DFT results

| Formula | Space group | System | Functional | Remark | Result | observed |
|---|---|---|---|---|---|---|
| La$_2$BrCl$_2$ | No. 12 | - | DFT-HSE06 | - | computed minimum direct band gap 0.95 eV | - |
| Cu$_2$PdCl$_4$ | No. 12 | - | DFT-HSE06 | - | computed bandgap 1.26 eV | - |
| ScCo2C2 | I4/mmm | - | DFT-r2SCAN | - | density 6.81 g cm⁻³; energy relative to competing phases 199 meV atom⁻¹; cohesive energy 5.83 eV per atom; total density of states (TDOS) at E$_F$ 0.53 per eV per atom | - |
| K$_2$Mn$_2$V$_9$O$_{17}$ | No. 1 | - | r2SCAN+U | the magnetic order is undecided | largest atomic magnetic moment 3.95 μ_B; saturation magnetization 0.16 T | - |
| alpha-MoO3 | Pnma | - | r2SCAN+D4 | - | V/N 12.6 Å³ per atom | volume = 12.69 Å³/atom (diffraction) |
| ruthenium diselenide (RuSe$_2$) | No. 11 | - | DFT-r2SCAN | - | ΔH$_f$ -0.41 eV per atom | RuSe2 (Pa-3): formation enthalpy = -175.3 kJ/mol, or -0.60562 eV/atom (298 K) |
| Nb$_3$V$_3$RhGa | No. 146 | - | DFT-PBE | - | computed bandgap 0.00 eV | - |
| SrThF6 | C2/m | - | DFT-r2SCAN | - | density 6.64 g cm⁻³; energy relative to competing phases -20 meV atom⁻¹; cohesive energy 6.03 eV per atom | - |
| Li$_2$ZnSiS$_4$ | No. 7 | gap: HSE06, wavelength: 1030, thickness: 500 | an independent-particle absorption spectrum (r2SCAN+rVV10, shifted to HSE06's gap) | - | computed blueshift of the optical absorption onset from the electronic band gap 0.36 eV; spread of the absorption onset energy E$_{onset}$ between polarisations 0.11 eV; absorption coefficient at 1030 nm 0.00 per μm; theoretical maximum solar cell efficiency for a film 500 nm thick 0.0 %; refractive index at a wavelength of 1030 nm 2.13; birefringence (λ = 1030 nm) 0.019 | - |
| HfMnIr2 | Fm-3m | transition: Curie | PBE force theorem | - | θ$_{CW}$ (magnetic force theorem) 267 K; magnon bandwidth from the magnetic force theorem 34 meV; spin-wave stiffness constant (magnetic force theorem) 108 meV Å² | - |
| U$_3$VSb$_5$ | No. 193 | - | r2SCAN+rVV10 | - | computed bandgap 0.00 eV | - |
| Fr$_3$AuPb$_4$ | No. 115 | - | r2SCAN+rVV10 | - | net magnetic moment μ 0.00 μ_B/atom | - |
| CsRbO | No. 166 | - | DFT-r2SCAN | - | ΔH$_f$ -1.07 eV per atom | - |
| Co2PtS3 | P-4m2 | - | r2SCAN+rVV10 fit to orders, Monte Carlo | - | T_N from exchange constants fitted to spin-configuration energies 432 K | - |
| MnTeO$_4$ | No. 109 | - | PBE+U | - | net magnetic moment μ 0.76 μ_B/atom | - |
| K$_2$CdSn | No. 63 | - | HSE06 under pressure (with r2SCAN's cells and pressures) | - | volume deformation potential a$_V$ of the HSE06 gap 0.75 eV; derivative of the minimum direct HSE06 bandgap with respect to ln V 0.21 eV | - |
| MnZnAs | No. 11 | - | DFT-r2SCAN | - | ΔH$_f$ -0.24 eV per atom | - |
| Ni$_3$(TeO$_3$)$_2$Br$_2$ | No. 166 | - | r2SCAN+rVV10 | - | ΔH$_f$ -0.96 eV per atom | - |
| NbBe$_{12}$ | No. 139 | - | the RPA on formation and cohesion (on PBE's orbitals) | - | RPA cohesive energy 3.61 eV per atom; formation energy from exact exchange plus RPA correlation (EXX+RPA) -0.15 eV per atom | formation enthalpy = -29.8 kcal/mol (298 K) |
| NaF2 | I4/mmm | - | DFT-HSE06 | - | computed minimum direct band gap 3.57 eV | - |
| Ba$_3$BAs$_3$ | No. 176 | - | r2SCAN+rVV10 | - | net magnetic moment μ 0.00 μ_B/atom | - |
| YMgMn$_4$ | No. 216 | - | DFT-r2SCAN | - | largest atomic magnetic moment 3.79 μ_B; saturation magnetization 0.00 T; magnitude of the spin polarisation of the Fermi-level density of states 0.0 %; ferromagnetic stabilization energy relative to the lowest competing magnetic order -178 meV per magnetic atom | - |
| indium monoselenide (InSe) | No. 82 | - | DFT-HSE06 | - | computed minimum direct band gap 1.61 eV | InSe (rhombohedral, R3m): smallest direct gap = 1.35 eV |
| LiPO3 | C2/c | - | DFT-HSE06 | - | ΔH$_f$ -2.38 eV per atom | LiPO3 (monoclinic, P2/c): formation enthalpy = -1254.8 kJ/mol, or -2.601 eV/atom (298 K) |
| Sr$_2$ScSbO$_6$ | No. 148 | - | DFT-r2SCAN | - | net magnetic moment μ 0.00 μ_B/atom | - |
| Li$_2$Cu$_2$O$_3$ | No. 12 | - | DFT-r2SCAN | - | largest atomic magnetic moment 0.58 μ_B; saturation magnetization 0.00 T; ferromagnetic stabilization energy relative to the lowest competing magnetic order -125 meV per magnetic atom | - |
| C$_2$N$_4$TeS | No. 7 | - | r2SCAN+D4 | - | density 2.96 g cm⁻³; energy relative to competing phases 471 meV atom⁻¹ | - |
| Cu2MgSiTe4 | I-42m | - | HSEsol | - | V/N 27.2 Å³ per atom | - |
| Lu2HfRe5Al | C2/m | - | DFT-r2SCAN | - | ΔH$_f$ -0.41 eV per atom | - |
| LaNdGeS | No. 119 | - | r2SCAN+rVV10 | - | ΔH$_f$ -1.74 eV per atom | - |
| CsSrI3 | Cmcm | - | DFT-HSE06 | - | computed bandgap 4.84 eV | - |
| Li$_9$Mn$_2$P$_4$Cl | No. 87 | - | r2SCAN+rVV10 | - | ΔH$_f$ -0.90 eV per atom | - |